First-principles data

1. CaZnSeTe [P3m1]: PBEsol low-frequency dielectric constant 9.5
2. KLiBi2O6 [R32], -3% uniaxial strain along [1-100], other dimensions held: HSE06@PBE calculated band gap Eg 0.93 eV
3. Ge-I, at 8 GPa: PBE cell volume per atom 21.6 Å^3/atom; vs experimental value: Ge (Fd-3m) at ambient pressure: volume 22.63 Å³/atom (diffraction)
4. MnTe2Zn [Cm], +1.5% equibiaxial strain in (010): HSE06 maximum local spin moment 4.447 μB